FePt (Amm2) / r2SCAN / density of states within about 0.2 eV of the Fermi level: 0.565 states/eV per atom / spin polarisation near the Fermi level: -46.70 % / largest spin moment on one atom: 3.220 μB [measured: FePt (chemically ordered): ordered moment = 2.8 μB (for Fe, neutron diffraction)]
TiCrN (P4/nmm) / HSE03 / density of states within about 0.2 eV of the Fermi level: 0.430 states/eV per atom / shear modulus (Hill average): 176.9 GPa / Young's modulus (Hill average): 441.2 GPa / elastic constant C11: 553.9 GPa / elastic constant C12: 162.6 GPa / elastic constant C13: 166.3 GPa
ZrMo2Se4Te2 (Cm), +3% biaxial strain in the (010) plane / r²SCAN+rVV10 / longest distance from Se to its first shell of neighbours: 2.736 Å / strain normal to the (010) plane: -1.209 %
Pb3ZrTiSnO9 (Cm), -1.5% (010) biaxial strain / PBEsol / hole mass (harmonic mean over directions): 0.656 m_e / energy relative to the unstrained cell: 4.584 meV/atom / mean in-plane stress, positive in tension: -3.398 GPa
UAu2 (P6/mmm) / BEEF-vdW (remark: not the ground state) / density of states within about 0.2 eV of the Fermi level: 1.717 states/eV per atom / mean Fermi velocity: 2.122 10⁵ m/s / spin polarisation near the Fermi level: 47.94 % / largest spin moment on one atom: 2.826 μB [measured: ordered moment = 1 μB (for U, 2 K, magnetometry and neutron diffraction)]
C8H10FNO (P-1) / rVV10 / volume: 8.5 Å³ per atom
ScNb2Al4 (I4/mmm), on the lattice of LuNb2Al4 / HISS / computed band gap: 0.00 eV
HfSnPt2S8 (C2/m), C2/m site ordering, fraction of unlike pairs = 33% / r2SCAN / energy of formation: -0.79 eV per atom
PdSn3 (Cmce) / r2SCAN / volume: 23.0 Å³ per atom [measured: volume = 22.45 Å³/atom (diffraction)]
Au2GeSe3 (Cmc21), -1.5% biaxial strain in the (100) plane / HSE06+D3(BJ) / computed smallest direct gap: 1.855 eV
Sc2MnRuCo4C2 (I4/mmm) / SOGGA / density of states within about 0.2 eV of the Fermi level: 0.617 states/eV per atom / spin polarisation near the Fermi level: -59.05 % / largest spin moment on one atom: 1.391 μB
UBi (Pm-3m) / HSE03 / density of states within about 0.2 eV of the Fermi level: 0.737 states/eV per atom / spin polarisation near the Fermi level: 51.19 % / largest spin moment on one atom: 2.817 μB [measured: UBi (Fm-3m): ordered moment = 3 μB (for U)]